| compound | symmetry | system | method | remark | result | experimental value |
|---|---|---|---|---|---|---|
| zinc blende GeSi | F-43m | - | r2SCANh | - | volume 21.2 Å³/atom | - |
| Pd5CdS | P4/mmm | - | DFT (r2SCAN) | - | modulus of rigidity 44 GPa; elastic modulus 122 GPa | - |
| La4Co2Sn5 | Amm2 | (001) surface | DFT (r2SCAN) | on the La side of (001), N next to La, H to La and Sn | NH3 dissociation barrier starting from the gas-phase molecule at the r2SCAN level 0.40 eV; ΔE‡_diss(NH3*, r²SCAN) 1.11 eV; r²SCAN transition state energy for dissociative chemisorption of NH3 0.404 eV | - |
| (123)-oriented AgSn2Se3 surface | Immm | - | r2SCAN+rVV10 | - | electron work function 4.75 eV | - |
| Sb4Se3S3 | Pmc2_1 | scheme: MBD-FI, parts: chains | HSE06 without dispersion (on r2SCAN+rVV10's structures) | - | HSE06 chain binding energy without vdW correction 144 meV/Å | - |
| Li12Cd6In | R-3 | - | DFT (r2SCAN) | - | E_f -0.23 eV atom⁻¹ | - |
| Na16Pt7TiH16F64 | C2/m | - | DFT (r2SCAN) | - | magnetic moment per atom 0.00 Bohr magnetons per atom | - |
| (111)-oriented Heusler Fe2MnGe surface | - | - | DFT (r2SCAN) | - | γ_surf 1.82 J/m² | - |
| In4SbAs3 | P-43m | - | r2SCAN+rVV10 | - | volumetric mass density 5.63 g/cm^3; decomposition energy (negative if stable) 18 meV/atom; cohesion energy 3.12 eV atom⁻¹; density of states at the Fermi level 0.00 per eV per atom | - |
| MgCl2 | Im-3m | - | r2SCAN+rVV10 | - | volume 29.1 Å³/atom | MgCl2 (P-3m1): volume 22.68 Å³/atom (diffraction) |
| (10-14)-oriented YHfN2 surface | R-3m | - | DFT (r2SCAN) | - | electron work function 1.61 eV | - |
| (001)-oriented K2MnO4 surface | Pnma | - | the study of adsorption in HSE06 (starting from r2SCAN's structures) | - | H adsorption energy (HSE06) -1.72 eV | - |
| MgMn4O8 | Imm2 | - | hybrid DFT (HSE06) | - | maximum local magnetic moment 3.29 μB; saturation magnetic polarisation Js 0.00 T; energetic preference for ferromagnetism over the lowest-lying alternative ordering -12 meV per magnetic atom | - |
| Cd24Be7SnSe32 | P-43m | - | DFT-PBEsol | - | magnetic moment per atom 0.00 Bohr magnetons per atom | - |
| fcc La | - | - | DFT (r2SCAN) | - | magnetic moment per atom 0.00 Bohr magnetons per atom | - |
| Ga8ZrGe3Br32 | C2/m | - | HSE06+D3 | - | E_f -0.85 eV atom⁻¹ | - |